crystal  space group  case  functional  volume [Å³ per atom]  measured
RuPt  P4/mmm, #123  -  PBEsol+SOC  14  -
CrTe2  Pa-3  -  SevenNet-l3i5 (machine-learned potential)  25  -
Al$_{5}$C$_{3}$N  P6$_{3}$mc, #186  ε_[11$\bar{2}$0] = +1%, uniaxial  LDA  11  unstrained Al5C3N (P63mc): volume = 11.22 Å³/atom (diffraction)
Ti2As  I4/mmm  -  GGA-PBEsol  15  -